## wurtzite MgTe(101̄0) slab, 12.0 Å film
HSE06@PBE results
ionization potential: 6.3 eV

## ordered Mg₀.₅Cd₀.₅Te(112̄0) slab (space group P3m1), 9.2 Å film
DFT (r2SCAN) results
ionization potential: 5.9 eV

## cesium potassium telluride (CsKTe₃) (space group Cmc2₁), (110) facet, 13.9 Å film
HSE06@PBE results
ionization potential: 4.8 eV

## beta-Ga₂O₃(100) slab (space group C2/m), 6.0 Å film
DFT-PBE results
ionization potential: 7.0 eV

## Ge₂NI (space group Pmn2₁), nanosheet, 1 layer
HSE06@PBE results
ionization potential: 5.4 eV

## tetragonal SiS2 (space group I-42d), (110) surface, 8.0 Å film
DFT-PBEsol results
ionization potential: 6.8 eV

## tin oxide (SnO₂) (space group P3₁21), (0001) facet, 8.3 Å film
HSE06@PBE results
ionization potential: 8.7 eV
measured: SnO2 (P42/mnm): ionisation energy 8.6 eV

## GeSe₂O₆(010) slab (space group P2₁/c), 7.0 Å film
DFT (LDA) results
ionization potential: 7.8 eV

## orthorhombic ZnSiN₂(010) slab (space group Pna2₁), 12.6 Å film
HSE06@PBE results
ionization potential: 7.1 eV

## Rb2S3 (space group Cmc21), (100) surface, 11.3 Å film
HSE06@PBE results
ionization potential: 5.1 eV

## zinc telluride (ZnTe) (space group F4̄3m), (110) facet, 6.6 Å film
HSE06@PBE results
ionization potential: 5.7 eV
measured: ionisation energy 5.76 eV ((110) face)

## NaCl-type AgCl(001) slab, 5.4 Å film
HSE03 results
ionization potential: 6.5 eV
measured: AgCl (Fm-3m): ionisation energy 6 eV (photoemission threshold)

## gallium aluminum phosphide (Ga₂AlP₃) (space group I4̄m2), (100) facet, 7.7 Å film
RPBE results
ionization potential: 5.5 eV

## monoclinic ZrO2 (space group P21/c), (001) surface, 7.8 Å film
DFT-PBE results
ionization potential: 6.9 eV

## ordered SnSe₀.₅Te₀.₅(112̄0) slab (space group R3̄m), 8.7 Å film
revTPSS results
ionization potential: 4.5 eV

## SnGeS3 (space group P21/c), sheet, 1 layer
hybrid DFT (HSE06) results
ionization potential: 6.1 eV

## β-BiF₃(001) slab, 7.6 Å film
hybrid DFT (HSE06) results
ionization potential: 8.7 eV

## ordered InSe₀.₅S₀.₅ (space group P6₃mc), nanosheet, 3 layers
PBE+D3 results
remark: doubtful
ionization potential: 5.4 eV

## Si₂CGe(112̄0) slab (space group P3m1), 3.4 Å film
MS2 results
ionization potential: 4.6 eV

## ordered Cs₀.₅Na₀.₅F(112̄0) slab (space group R3̄m), 7.6 Å film
DFT-PBEsol results
ionization potential: 5.4 eV

## ordered InTe₀.₅Se₀.₂₅S₀.₂₅, nanosheet
DFT-PBE results
ionization potential: 5.7 eV

## Ge4S3Se5 (space group C2), (100) surface, 10.2 Å film
DFT (LDA) results
ionization potential: 5.7 eV

## cesium chloride (CsCl), (110) thin film, about 14 Å thick, with F for the outermost Cl
DFT-PBE results
ionization potential: 4.3 eV

## gallium sulfide (GaS) (space group R3m), nanosheet, 3 layers
HSE06@PBE results
ionization potential: 6.2 eV
measured: GaS (P63/mmc): ionisation energy 6.5 eV

## zinc-blende GaN(110) slab (space group F4̄3m), 11.2 Å film
DFT (r2SCAN) results
ionization potential: 6.0 eV
measured: GaN (P63mc): ionisation energy 7.5 eV (p-type; sum of electron affinity and band gap)

## SnGe3 (space group P3m1), (11-20) surface, 10.4 Å film, hydrogen-capped
DFT (LDA) results
ionization potential: 4.4 eV

## Ta2O5 (space group Cmmm), (010) surface, 12.9 Å film
HSE06@PBE results
ionization potential: 6.8 eV

## zircon-type ScAsO₄(110) slab, 4.8 Å film
DFT (LDA) results
ionization potential: 8.0 eV

## tetragonal BiOBr (space group P4/nmm), nanosheet, 3 layers
r²SCAN+D3(BJ) results
ionization potential: 7.4 eV
measured: BiOBr (P4/nmm): ionisation energy 5.94 eV (as-prepared powder, UPS)

## ordered Mg₀.₅Cd₀.₅S(112̄0) slab (space group R3m), 6.1 Å film
DFT (LDA) results
ionization potential: 6.1 eV

## tellurobismuthite (Bi₂Te₃), nanosheet, 2 layers
HSE06@PBE results
ionization potential: 5.3 eV
measured: Bi2Te3 (R-3m): ionisation energy 5.3 eV (photoemission threshold)

## Al₂InP₂As(112̄0) slab (space group P3m1), 4.0 Å film
HSE06@PBE results
ionization potential: 6.1 eV